Calculated properties

[DFT-r2SCAN] BaZrN₂ in P4/nmm, No. 129: calculated energy band gap = 1.5 eV [experiment: band gap 1.97 eV (polycrystal, optical absorption edge)]
[DFT-PBEsol] ilmenite CdTiO3 in R-3: calculated energy band gap = 3.0 eV [experiment: CdTiO3 (R-3): band gap 4.0 eV (film, 151.04 nm, UV-Vis transmission)]
[DFT-HSE06] Y₂BiSbO₇ in C222₁, No. 20: calculated energy band gap = 3.9 eV
[DFT-HSE06] Ta₁₃O₃₃ in C2, No. 5: calculated energy band gap = 2.2 eV